DFT results

Compound; Symmetry; Case; measured; Method; Result
BiOTe2; No. 5; -; -; HSE06 with spin-orbit coupling; "offset of the lowest direct bandgap above the fundamental bandgap (HSE06 hybrid functional with spin–orbit interaction) 0.08 eV; Eg(HSE06) − Eg(HSE06+SOC) 0.27 eV"
Ni2Pt2H; No. 166; (0001) surface plane; -; r²SCAN; surface energy σ 1.09 J/m^2
NbSi2; No. 68; -; NbSi2 (P6222): bulk modulus = 191.5 GPa (single crystal, resonant ultrasound spectroscopy); GGA-PBEsol; bulk elastic modulus 187 GPa
Ca2ZrO2; No. 129; -; -; r²SCAN; magnetization M 0.00 μ_B/atom
Ag2ZnSnS4; No. 82; -; -; HSE; computed Eg^dir 1.64 eV
NaTlF4; No. 143; -; -; HSE; "computed Eg^dir 4.29 eV; computed SOC-corrected band gap 4.25 eV"
TaMoC; No. 129; -; -; r²SCAN; magnetization M 0.00 μ_B/atom
NaZn6TlGe8As16; No. 1; -; -; r²SCAN; "shear modulus μ 34 GPa; tensile modulus 87 GPa"